Calculated properties

* Y₃ScBi₄O₁₂ in Pm, no. 6: HSE06 volume 15 Å³ per atom
* Ag3CuBr8 in R-3m: N12 volume 25 Å³ per atom
* FeIr₃ in Pm3̄m, no. 221, uniaxially strained by -0.8% along [001]: PET-OMat-S (machine-learned potential) volume 14 Å³ per atom
* TaNb₂Ni₂Al₇ in Cm, no. 8, pressure: 8 GPa: PBEsol volume 14 Å³ per atom
* Sb2O2Se in Immm: r2SCAN volume 21 Å³ per atom
* SnPtO4 in Cmmm, -0.75% biaxial strain in the (100) plane: mBEEF volume 11 Å³ per atom
* BeZn₃TeS₃ in Ima2, no. 46: LDA+U volume 19 Å³ per atom
* C₂₀H₈O₂ in P2₁/c, no. 14: HSE06+D3 volume 10 Å³ per atom
* PbMgS2 in I-42d: HSE06 volume 28 Å³ per atom
* Zr₅Si₄ in R3̄m, no. 166, under biaxial strain of +0.75% in the (0001) plane: PBEsol volume 20 Å³ per atom
* MnCo₃Al₂ in P3̄m1, no. 164, uniaxially strained by +3% along [0001]: PET-OMat-S (machine-learned potential) volume 12 Å³ per atom
* CsRb₂CdF₅ in Immm, no. 71: PET-MAD-S 1.6 (machine-learned potential) volume 21 Å³ per atom
* MoCd₆ in Fm3̄m, no. 225: PBEsol volume 21 Å³ per atom
* ordered Cd₀.₂Zn₀.₈O in Immm, no. 71: MACE-MPA-0 (machine-learned potential) volume 11 Å³ per atom
* SrBi₄O₆Br₂ in I4/mmm, no. 139: HSE06+D3(BJ) volume 18 Å³ per atom
* CuAlSSe in I212121: PBEsol volume 20 Å³ per atom
* Ga₄Al₄Sb₅As₃ in P3m1, no. 156: PBEsol volume 27 Å³ per atom
* ordered Ta₀.₂Nb₀.₈P in R3̄m, no. 166, pressure: 6 GPa: SevenNet-0 (machine-learned potential) (remark: doubtful: it relaxed to a cell whose proportions differ from the given one's by over 8%) volume 16 Å³ per atom
* Cd₅Zn₂Te₇ in R3m, no. 160: Stillinger-Weber (force field) volume 32 Å³ per atom
* Ba₄Zn₂Al in R3̄m, no. 166: PBEsol volume 37 Å³ per atom
* orthorhombic tridymite (silica) in C222₁, no. 20, uniaxially strained by +2% along [100]: Tersoff (force field) volume 16 Å³ per atom [expt.: unstrained SiO2 (C2221): volume = 15.08 Å³/atom (diffraction)]
* In2O3 in C2/m: PBEsol volume 12 Å³ per atom [expt.: In2O3 (R-3c): volume = 12.61 Å³/atom (diffraction)]
* Al2AsBi in I-42d: PBEsol volume 27 Å³ per atom
* MgSc₃Pt₂ in P4/mmm, no. 123: PET-OMat-S (machine-learned potential) volume 19 Å³ per atom
* K4CdAsP in R3m: LDA volume 34 Å³ per atom
* TiIr in P4/mmm: PBEsol volume 15 Å³ per atom [expt.: volume = 14.74 Å³/atom (diffraction)]
* Ni6SiGe in P4/mmm: OFR2 volume 11 Å³ per atom
* TaCoSi in R-3m: LDA volume 15 Å³ per atom
* La4Ru4AlGa in C2, +2.4% biaxial strain in the (100) plane: r2SCAN volume 23 Å³ per atom
* AgCu₂Al in Pm, no. 6: PBEsol volume 14 Å³ per atom
* Sn3Ge4S3Se4 in R3m: PET-OMat-S (machine-learned potential) volume 24 Å³ per atom
* BaSrCa₂Zn₂N₄ in Amm2, no. 38: r2SCAN volume 19 Å³ per atom